Calculated properties

Formula	Symmetry	System	Functional	Remark	Result	measured
GaSbBr	P3̄m1, trigonal	-	r2SCAN+rVV10	-	computed band gap 0.00 eV	-
Mg3Zn5O8	Pm	Pm order with 54% unlike pairs	DFT (LDA)	-	ΔEf -2.20 eV per atom	-
SrTi2HfO6	R32	at 3 GPa	DFT-PBE	-	unit-cell edge length a 5.570 Å; cell length c 13.05 Å; density ρ 6.504 g/cm^3; mean nearest-neighbour (NN) spacing 2.022 Å; min. Hf–1NN distance 2.041 Å; largest Hf–ligand distance in the first coordination shell 2.041 Å	-
Al₄PSbAs₂	I4̄, tetragonal	+2.4% equibiaxial strain in (110), other strain components zero	DFT (r2SCAN)	-	reciprocal of the direction-averaged inverse hole effective mass 0.260 mₑ; E(ε) − E(0) 14.55 meV atom⁻¹; avg. in-plane stress (+ = tension) 3.895 GPa	-
PbO	-	nanosheet	hybrid DFT (HSE06)	-	computed minimum direct energy gap 3.362 eV	-
TiSnS₄	P3m1, trigonal	-	SCAN	doubtful: it includes the strain energy of another functional's geometry	ΔEf -0.95 eV per atom	-
PbCd₂Te₃	P3m1, trigonal	-	LAK	-	mean atomic volume 41.4 Å³/atom	-
tetragonal Ru₂Si₃	-	ε = -4.5% along [001], all other strain components zero	HSE06@PBE	-	computed band gap 0.67 eV	unstrained Ru2Si3 (tetragonal (high-temperature), P-4c2): band gap 0.44 eV (high-temperature phase, from resistivity, resistivity vs temperature)
MnCoF2Cl2	Cmmm	-	DFT-PBE	-	ΔEf -1.36 eV per atom	-
TiO₂	P6₂22, hexagonal	-	SevenNet-0 (machine-learned potential)	-	mean atomic volume 20.1 Å³/atom	TiO2 (P42/mnm): volume 10.41 Å³/atom (diffraction)
Mg₃La₃TlGa₂	P6̄, hexagonal	-	PET-OMAD-S (machine-learned potential)	-	ΔEf -0.45 eV per atom	-
V₃CoAg₃O₈	P1̄, triclinic	-	PBE+U	-	total magnetic moment per atom 0.07 μB per atom	-
Tl2SeBr6	Fm-3m	-	DFT-PBEsol	-	mean atomic volume 29.7 Å³/atom	-
IrCu2Al	R3m	at 5 GPa	DFT (r2SCAN)	-	mean atomic volume 12.5 Å³/atom	-
zinc-blende CdTe	F-43m	-	GW (G0W0@PBE)	-	computed minimum direct energy gap 1.458 eV	band gap 1.5 eV (sphalerite, at Γ)
ZrSi3O8	Pm	-	DFT-PBE	-	average distance from the Si site to its 5 nearest neighbors 1.748 Å	-
HfSn3S7Se	P3m1	at 1.5 GPa	HSE06@PBE	-	computed band gap 1.34 eV	-
spinel CdAl₂Se₄	-	at the lattice parameters of CdCr₂Se₄	DFT-PBE	-	me* 0.09 mₑ	-
AuO2F6	P-1	-1% uniaxial strain along [100]	rev-vdW-DF2	-	E(ε) − E(0) 0.186 meV atom⁻¹; σ (uniaxial, tension positive) -0.209 GPa	-
Ca₆GaN₅	P6₃/mcm, hexagonal	-	r2SCAN+D3(BJ)	-	me* 0.38 mₑ	-
Rb₂Ni₃Ge₅O₁₄	P1̄, triclinic	-	DFT (r2SCAN)	-	total magnetic moment per atom 0.25 μB per atom	-
MgMnO₃	I4/mcm, tetragonal	-	DFT-PBEsol	-	reciprocal of the direction-averaged inverse hole effective mass 2.316 mₑ; highest spin magnetic moment among all atomic sites 2.479 μ_B	MgMnO3 (R-3): ordered moment 2.527 μB (for Mn, 3 K, powder neutron diffraction)
As2S3	-	sheet, -2% uniaxial strain in its plane, at right angles to a shortest lattice vector	SCAN	-	CBM depth below vacuum 3.73 eV	-
AgI	F4̄3m, cubic	initial space group I4̄m2	GFN1-xTB (tight binding)	-	computed minimum direct energy gap 2.671 eV	band gap 2.91 eV (sphalerite, 4 K, direct)